{"compound": "AgMgN", "space_group": "Fddd", "method": "DD-RSH-CAM with spin-orbit coupling", "calculated VBM–CBM gap [eV]": 0.91}
{"compound": "Cs2PtI6", "space_group": "Fm-3m", "system": "start: r²SCAN", "method": "GW (G0W0 from r2SCAN)", "calculated VBM–CBM gap [eV]": 1.85, "experiment": "optical gap = 1.3 eV (powder, UV-vis-NIR with integrating sphere)"}
{"compound": "Mg7Bi4Te", "space_group": "R-3m", "method": "r2SCAN+rVV10", "calculated VBM–CBM gap [eV]": 0.36}
{"compound": "KEuMn2O6", "space_group": "P4/mmm", "method": "DFT-HSE06", "calculated VBM–CBM gap [eV]": 1.60}
{"compound": "CaY2O4", "space_group": "Fd-3m", "method": "DFT-HSE06", "calculated VBM–CBM gap [eV]": 5.80}
{"compound": "La2ErO3(BO3)", "space_group": "C2/m", "method": "DFT-PBE", "remark": "4f levels left out", "calculated VBM–CBM gap [eV]": 3.60}
{"compound": "Tl2O3", "space_group": "Pmma", "method": "DFT-HSE06", "calculated VBM–CBM gap [eV]": 0.00, "experiment": "Tl2O3 (Ia-3): band gap = 1.4 eV (degenerate n-type)"}
{"compound": "NaLiBa2F6", "space_group": "Fm-3m", "method": "r2SCAN+rVV10", "calculated VBM–CBM gap [eV]": 7.10}
{"compound": "CdSiAsP", "space_group": "I212121", "method": "DFT-r2SCAN", "calculated VBM–CBM gap [eV]": 1.49}
{"compound": "LiZnN", "space_group": "F-43m", "method": "HSE06 with spin-orbit coupling", "calculated VBM–CBM gap [eV]": 1.90, "experiment": "band gap = 1.98 eV (photoacoustic spectroscopy)"}
{"compound": "Lu(OH)Cl2", "space_group": "P21/m", "system": "start: r²SCAN", "method": "GW (G0W0 from r2SCAN)", "calculated VBM–CBM gap [eV]": 7.64}
{"compound": "CsPaS3", "space_group": "Pnma", "method": "DFT-HSE06", "calculated VBM–CBM gap [eV]": 2.76}